PBEsol gives CuNiCaSi2 [I-4m2] a volume per atom of 15.3 Å3/atom.
AM05+U gives CuAcSO6 [P312] a maximum local spin moment of 0.833 Bohr magnetons.
TPSS predicts that NiCoY2B2N2 [P-4m2] has a volume per atom of 11.3 Å3/atom.
rVV10 gives ScBr2I [C2/m] (at 2 GPa) a lowest optical phonon frequency at Γ (imaginary shown as negative) of 50.36 1/cm.
HSE06 gives AlSiTe [C2/m] a theoretical band gap of 1.50 eV.
evGW0@PBEsol gives zinc-blende ZnTe a theoretical band gap of 2.33 eV. Experiment gives it a band gap of 2.26 eV (bulk).
r2SCAN gives SnTiScN [P-6m2] a bulk resistivity at room temperature of 27.7 μΩ·cm.
PBEsol gives LaLuAg2O2 [Imma] (remark: doubtful: the cell and its end members may not have kept one structure) an excess enthalpy over a mechanical mixture of P4/nmm LaAgO and P4/nmm LuAgO of 8.419 meV per atom.
HSE06+D3(BJ) gives Po3TeCl4 [Cm] a hole eff. mass (directional harmonic avg.) of 0.771 m_e, a highest phonon frequency at q = 0 for the cell used in the calculation of 284.7 1/cm and an excess enthalpy over a mechanical mixture of C2/m PoCl and C2/m TeCl of -2.743 meV per atom.
mBEEF predicts that LaMg [P4/nmm] has a volume per atom of 29.8 Å3/atom. Experiment gives LaMg (Pm-3m) a volume of 31.05 Å³/atom (diffraction).
HSE06 gives SnGe6C [P3m1] (+1.5% uniaxial strain along [0001]) a volume per atom of 21.7 Å3/atom.
r2SCAN predicts that CdNaCsS2 [I-4m2] has a cell length a of 4.427 Å, a c lattice constant of 14.34 Å, a mass density of 3.929 g/cm³ and an average nearest-neighbor distance ⟨dNN⟩ of 2.874 Å.
PBEsol gives AlB2-type TiB2 [P6/mmm] (-2.25% uniaxial strain along [11-20]) (remark: without LO-TO splitting) an ω_max(Γ) of 967 1/cm.
PBEsol gives Zn2HgMgTe4 [I-4] an elastic constant C13 of 36.71 GPa, an elastic constant C33 of 57.12 GPa, an elastic constant C44 of 23.61 GPa, a Poisson's ratio from the Hill-averaged bulk and shear moduli of 0.327, a longitudinal sound velocity vl (polycrystalline) of 3.391 km/s and a polycrystalline shear wave velocity of 1.721 km/s.
r2SCAN predicts that Zn3Hg4Se2Te5 [R3m] (+2.4% biaxial strain in the (11-20) plane, other dimensions held) (remark: without LO-TO splitting) has an ω_max(Γ) of 199 1/cm.
vdW-DF3-opt2 predicts that GeSiC [Imm2] (+1.5% uniaxial strain along [100]) has a volume per atom of 14.5 Å3/atom.